First-principles data

| crystal | symmetry | system | theory | remark | result | lab value |
|---|---|---|---|---|---|---|
| WMoS2Se2 | P-3m1, no. 164 | +1% uniaxial strain along [1-100] | GFN1-xTB (tight binding) | doubtful: it relaxed to a cell whose proportions differ from the given one's by over 8% | computed E_g 0.89 eV | WMoS2Se2 (alloy, P63/mmc): optical gap = 1.74 eV (nanostructure, UV-Vis absorbance) |
| rock-salt InP | - | - | GGA-PBEsol | - | N(E) within ~0.2 eV of E_F 0.539 states/eV per atom; mean Fermi velocity ⟨v_F⟩ 7.355 10⁵ m/s | - |